Computed values

LiInSSe (I2_12_12_1, #24), uniaxial strain ε = +3% along [100]; r2SCAN+D3(BJ) (remark: without LO-TO splitting); maximum zone-center phonon frequency (no LO-TO splitting) 363 cm⁻¹
antiperovskite Sc3InN (Pm-3m, #221); DFT-PBEsol; density of states N(E) averaged over approximately E_F ± 0.4 eV 0.459 states/eV per atom
gamma-Ni2SiO4; r2SCAN+rVV10; heat of formation -2.01 eV/atom; vs expt.: formation enthalpy -1390 kJ/mol (powder, 298.15 K)
CoPdNi2N (P4/mmm); MACE-MPA-0 (machine-learned potential) (remark: not the ground state); elastic constant C44 81.50 GPa; maximum zone-centre vibrational frequency of the computational cell 515.4 cm⁻¹; ν_H 0.328; longitudinal wave speed c_L in a polycrystal 5.713 km s⁻¹; transverse acoustic velocity v_T in polycrystalline form 2.888 km s⁻¹; Debye temperature from elastic constants 436.6 K
SnCu (R-3m); PET-OMat-S (machine-learned potential); heat of formation 0.13 eV/atom
Al2GeSe (I-42d, #122); DFT-r2SCAN; cell parameter a 5.723 angstrom; length of lattice vector c 11.58 angstrom; D_calc 3.600 g cm⁻³; mean NN distance 2.459 angstrom; min. Se–1NN distance 2.550 angstrom; largest Se–ligand distance in the first coordination shell 2.550 angstrom
Li2TiF6 (P-31m), +3.38% shear strain between [0001] and [1-100]; rev-vdW-DF2; total energy per atom referenced to zero strain 1.651 meV atom⁻¹; shearing stress (τ) 1.542 GPa
BaLaNO (R3m, #160), +0.5% isotropic strain within the (10-10) plane; DFT-HSE06; calculated smallest direct gap 1.969 eV; total energy per atom referenced to zero strain 0.288 meV atom⁻¹; average in-plane stress (σ_xx + σ_yy)/2 (tensile > 0) 0.532 GPa
Hf4Ir4BiSb3 (P-43m, #215); r2SCAN+rVV10; harmonic mean of the directional hole effective masses 0.248 m0; mixing energy relative to HfIrSb and HfIrBi in the F-43m structure 2.333 meV atom⁻¹
Lu2PbI2 (R-3m, #166); r2SCAN+rVV10; heat of formation -1.26 eV/atom
GaAlAsSb (Pmc2_1, #26), +0.5% isotropic strain within the (100) plane; DFT-PBEsol; V/N 25.9 Å^3/atom
NaH3N3C3O3Cl (R3m, #160), -2.25% (0001) biaxial strain, out-of-plane dimension fixed; HISS; calculated smallest direct gap 7.347 eV
Ga2AsTe (R-3m); DFT-PBEsol; Debye temperature from elastic constants 279.5 K
LiZrPtIn (F-43m, #216), +2% (001) biaxial strain, out-of-plane dimension fixed; AM05; total energy per atom referenced to zero strain 12.10 meV atom⁻¹; average in-plane stress (σ_xx + σ_yy)/2 (tensile > 0) 5.434 GPa
Si3C (C2/m, #12), -1.5% isotropic strain within the (001) plane; PET-OMat-S (machine-learned potential); V/N 14.8 Å^3/atom
RbBaF3 (R3c, #161); PET-MAD-S 1.6 (machine-learned potential); heat of formation -3.62 eV/atom
CaZn2SeO6 (R3); r2SCAN+D3(BJ); V/N 10.9 Å^3/atom
Cd2GaPN4 (Pmn2_1, #31); DFT-HSE06; heat of formation -0.21 eV/atom
In4AlSb2P3 (Cm, #8); DFT (LDA) (remark: doubtful: the gap is so narrow that the bands may be inverted); harmonic mean of the directional hole effective masses 0.087 m0
pyrochlore Sc2Si2O7 (Fd-3m), -2% biaxial strain in the (111) plane; rigid-ion Morse (force field); total energy per atom referenced to zero strain 1.991 meV atom⁻¹; average in-plane stress (σ_xx + σ_yy)/2 (tensile > 0) -1.771 GPa
TaV3Nb2Ru2 (Fmmm); DFT (LDA) (remark: doubtful: it includes the strain energy of another functional's geometry); heat of formation -0.19 eV/atom
BaSi2 (P6/mmm, #191), -2% isotropic strain within the (11-20) plane; SevenNet-0 (machine-learned potential) (remark: without LO-TO splitting); maximum zone-center phonon frequency (no LO-TO splitting) 283 cm⁻¹; vs expt.: BaSi2 (orthorhombic, Pnma): highest zone-centre phonon 486 cm⁻¹ (film, Raman microscopy)
Sc2InAlN4 (C2/m, #12); rSCAN; harmonic mean of the directional hole effective masses 0.658 m0
Ti2AlSb3 (P-4m2, #115); DFT-PBEsol; lowest ω_opt(Γ) (< 0 if imaginary) 97.23 cm⁻¹; phonon-induced electrical resistivity parallel to the basal plane at 300 K 22.96 micro-ohm cm; c-axis ρ_e-ph at 300 K 127.4 micro-ohm cm; electron-phonon interaction constant lambda 0.294; electronic MFP λ_e (T = 300 K) 7.274 nm